With r²SCAN, we obtain for Ag2CdGeTe4 (I-42m) (on the lattice of Ag2CdSiTe4) a mean nearest-neighbour (NN) spacing of 2.676 angstrom and a Ge-site bond length averaged over the 4 nearest neighbours of 2.612 angstrom.

With GGA-PBEsol, we obtain for GeSi5C5Sn (No. 156) ((0001) in-plane biaxial strain of +1.6%) a min. optical phonon freq. at Γ (imag. as negative) of 70.58 cm-1.

Calculations on Hf2V2W3 (No. 166) (constrained to the Ti2V2W3 lattice) with r²SCAN yield a phonon resistivity ρ_ph perpendicular to c at T = 300 K of 31.71 μΩ-cm, a phonon-limited resistivity along the c axis at 300 K of 27.49 μΩ-cm, an electron-phonon coupling strength λ of 0.718 and a mean free path of electrons at 300 K of 3.092 nm.

With MACE-MPA-0 (machine-learned potential), we obtain for Hg4S2SeTe (Cm) (on the lattice of Cd4S2SeTe) (remark: without LO-TO splitting) a highest Γ-point phonon frequency of 233 cm-1.

Calculations on Ti2CoAl3 (No. 166) (under 8 GPa) with r²SCAN yield a relative change in volume ΔV/V_0 of -4.919 %.

Calculations on Ba3SrGe2S8 (No. 6) with GGA-PBEsol yield an ε_∞ (isotropic average) of 5.285 and a direction-averaged n(0) of 2.299.

With r²SCAN, we obtain for Pb6SnTe7 (No. 166) (remark: doubtful) a harmonic average of the effective mass of holes over crystal directions of 0.133 m0.

Calculations on Sr2PBr (No. 141) with GGA-PBEsol yield a volume per atom of 30 Å^3/atom.

Calculations on Ga4NAs2Sb (No. 121) with HSE yield a min. optical phonon freq. at Γ (imag. as negative) of 84.26 cm-1.

With r²SCAN, we obtain for SrCuPtSn2 (I-4m2) an electronic density of states near the Fermi level (within about 0.2 eV) of 0.444 states/eV per atom, a direction-averaged Drude plasma frequency of 5.440 eV, a Drude plasma frequency for light polarized in the basal plane of 5.375 eV, a Drude ħω_p (c-axis component) of 5.566 eV, a ρ_0λ averaged over transport directions of 13.41 10⁻¹⁶ Ω m² and an in-plane ρ_0 × λ (⊥ c) of 12.87 10⁻¹⁶ Ω m².

Calculations on Zn4SSe2Te (No. 115) with GAM (remark: without LO-TO splitting) yield a highest Γ-point phonon frequency of 259 cm-1.

Calculations on InAuNiSn (No. 156) ((11-20) in-plane biaxial strain of -0.75%) with r²SCAN yield a volume per atom of 19 Å^3/atom.

With r²SCAN, we obtain for Cs3RbPd2Te4 (No. 5) a harmonic average of the effective mass of holes over crystal directions of 0.788 m0, a highest phonon frequency at q = 0 for the cell used in the calculation of 189.3 cm-1 and an E_mix (ref. Cs2PdTe2 and Rb2PdTe2, both Immm) of 3.280 meV atom⁻¹.

Calculations on MgGa2Te3Se (No. 1) with r²SCAN yield a polycrystalline longitudinal elastic wave velocity v_l of 3.377 km/s, a S-wave velocity of the polycrystalline material of 1.914 km/s and a θ_D^el of 202.0 K.

Calculations on In2Ga2SSe3 (No. 6) with r2SCAN+D3(BJ) yield an avg. distance from Se to its 3 NNs of 2.549 angstrom.

With vdW-DF3-opt2, we obtain for BN (No. 42) a volume per atom of 9 Å^3/atom. Experimentally, BN (F-43m) has a volume of 5.91 Å³/atom (diffraction).

With HSE, we obtain for PdNi2Ga (No. 123) (remark: doubtful: it relaxed to a cell whose proportions differ from the given one's by over 8%) an enthalpy of formation of -0.5 eV per atom.

With DFT-LDA, we obtain for KZrF5 (No. 71) (remark: doubtful: it includes the strain energy of another functional's geometry) an enthalpy of formation of -3.7 eV per atom.

Calculations on ZrTeS4 (No. 10) (+1.8% shear deformation between [100] and [010]) with DFT-LDA (remark: without LO-TO splitting) yield a highest Γ-point phonon frequency of 319 cm-1.

With rSCAN, we obtain for ordered In0.25Ga0.75Sb (No. 121) (remark: doubtful: it includes the strain energy of another functional's geometry) an enthalpy of formation of -0.2 eV per atom.

Calculations on SiSO (No. 24) with r²SCAN yield a static dielectric constant ε_0 of 6.

With r²SCAN, we obtain for Zn2Hg2SSe3 (No. 156) (remark: without LO-TO splitting) a highest Γ-point phonon frequency of 306 cm-1.

Calculations on Ag2O3 (Fdd2) (-1% biaxial strain in the (100) plane) with GGA-PBEsol yield a calculated smallest valence-to-conduction band gap at the same k-point of 0.682 eV.

Calculations on zinc-blende CdSe (F-43m) (-3% biaxial strain in the (110) plane) with B3PW91 yield a volume per atom of 28 Å^3/atom. Experimentally, unstrained CdSe (P63mc) has a volume of 28.05 Å³/atom (diffraction).